Ce6Mg23Sb (Fm-3m): calculated and measured properties

### Volume
| source | value | notes |
|---|---|---|
| r2SCAN meta-GGA | 26.08 Å³/atom | calculated |
| experiment | 26.08 Å³/atom | 298 K, diffraction |